Li2Ti2VO7 (space group No. 11) by PBE+U -> a-axis lattice constant 7.536 Å, unit cell dimension b 3.787 Å, lattice constant c 9.425 Å, interaxial angle β in the conventional cell 97.20 deg
Pt2NiGe2 (space group No. 38), at 2.5 GPa by PBE -> a-axis lattice constant 7.514 Å, unit cell dimension b 3.422 Å, lattice constant c 11.90 Å, volumetric mass density 12.90 g/cm^3, average nearest-neighbor distance 2.488 Å
PbSiGe2 (space group No. 156), -2% biaxial strain in the (11-20) plane by PBEsol -> strain component in the direction normal to (11-20) 1.888 %
Ge5Se2Te3 (space group No. 166) by TPSS -> volume 25 A^3/atom
cubic perovskite SrCoO3 (space group Pm-3m), spins alternating (110) planes by PBE -> density of states N(E) averaged over approximately E_F ± 0.4 eV 0.848 states/eV per atom, largest atomic spin magnetic moment 1.837 μB, ΔE vs. the FM-initialized calculation 201.0 meV per Co atom [measured: SrCoO3 (cubic perovskite, Pm-3m): ordered moment 2.5 μB (single crystal, for Co, high-pressure synthesis)]
body-centered cubic Au by PBE -> density of states N(E) averaged over approximately E_F ± 0.2 eV 0.295 states/eV per atom, Fermi-surface average of v_F 13.68 10⁵ m/s, energy relative to the face-centred cubic (fcc) structure 23.29 meV atom⁻¹
Ga4Al2P3Sb3 (space group No. 115), +1.2% uniaxial strain along [110] by PBE -> mean transverse normal strain -0.356 %
InCl, 2D sheet by LDA -> electron affinity χ 2.9 eV
V7Ru6C8 (space group P6/m) by PBE -> volume 10 A^3/atom
In3GaO6 (space group R3), +1% biaxial strain in the (0001) plane by PBEsol (remark: doubtful) -> direction-averaged hole mass m_h (harmonic mean) 2.800 mₑ
HfSiO4 (space group No. 115) by HSE06 -> calculated direct band gap 4.119 eV
cubic NbC by PBE -> volume 11 A^3/atom [measured: volume 11.16 Å³/atom (diffraction)]
Sc2Cd3SnO8 (space group No. 8), +1% uniaxial strain along [001] by PBEsol -> direction-averaged hole mass m_h (harmonic mean) 3.759 mₑ, strain-induced change in total energy 0.348 meV atom⁻¹, applied uniaxial stress (σ > 0 for tension) 0.915 GPa
MnFeCo3Ni3 (space group No. 99), +1.5% biaxial strain in the (001) plane by MEAM (force field) -> strain-induced change in total energy 3.804 meV atom⁻¹, average in-plane stress (σ_xx + σ_yy)/2 (tensile > 0) 3.531 GPa
Pb2GeSi5 (space group Cm) by MACE-MPA-0 (machine-learned potential) -> volume 25 A^3/atom
ZnSnO2 (space group No. 99) by rev-vdW-DF2 (remark: doubtful) -> direction-averaged hole mass m_h (harmonic mean) 0.866 mₑ
BAs (space group No. 194) by GFN1-xTB (tight binding) (remark: without LO-TO splitting) -> highest phonon wavenumber at q = 0 (without LO–TO splitting) 862 cm⁻¹ [measured: BAs (zinc blende, F-43m): highest zone-centre phonon 697.7 cm⁻¹ (single crystal, Raman spectroscopy)]
In2AlP3 (space group No. 119) by GFN1-xTB (tight binding) -> volume 25 A^3/atom
HfTi3Si2Ge2 (space group No. 6) by PET-OMAD-S (machine-learned potential) -> volume 16 A^3/atom
Ga3Al3As5Sb (space group No. 156), +2% biaxial strain in the (0001) plane, other dimensions held by PBEsol -> lowest zone-center optical phonon frequency (negative if imaginary) 37.37 cm⁻¹
Cd3Al (space group No. 123), on the lattice of Ga3Al by LDA -> lowest zone-center optical phonon frequency (negative if imaginary) 63.95 cm⁻¹
GeSiBi2Cl2 (space group No. 25) by PBE+D3(BJ) -> volume 30 A^3/atom
WVSn2S8 (space group No. 12) by PBEsol -> volume 22 A^3/atom
Ga2Al3N2As3 (space group No. 8) by PET-OMat-S (machine-learned potential) -> compression modulus 86 GPa
MgCdZn2O4 (space group P3m1), -1% biaxial strain in the (11-20) plane by MACE-MPA-0 (machine-learned potential) -> strain-induced change in total energy 1.287 meV atom⁻¹, average in-plane stress (σ_xx + σ_yy)/2 (tensile > 0) -1.518 GPa
MgZn2S2Se (space group No. 156) by PBEsol+D3(BJ) -> electron band mass 0.17 mₑ
FeCo7 (space group No. 69) by MACE-MPA-0 (machine-learned potential) -> formation energy from the elements 0.0 eV/atom
MoGeSi (space group I4mm), +1.6% biaxial strain in the (001) plane by PBEsol -> a-axis lattice constant 3.298 Å, lattice constant c 7.958 Å, volumetric mass density 7.547 g/cm^3, average nearest-neighbor distance 2.613 Å, shortest Ge–neighbor distance in the first coordination shell 2.597 Å, longest Ge–X distance (X = first-shell neighbor) 2.711 Å
Ir4CoAl3 (space group No. 156) by PBEsol -> magnetic moment 0.1 μB per atom
PbSnTe2 (space group No. 51), -0.5% biaxial strain in the (001) plane by WC -> calculated energy gap 0.0 eV
NiTe (space group No. 194), on the lattice of CrTe by HSE06 -> largest atomic spin magnetic moment 1.384 μB
SbTe (space group No. 164) by rVV10 -> arithmetic mean of the Voigt and Reuss shear moduli 22.22 GPa, Young's modulus E in the Hill approximation 55.49 GPa, elastic modulus C11 74.26 GPa, elastic modulus C12 20.06 GPa, elastic modulus C13 25.83 GPa, elastic modulus C33 45.89 GPa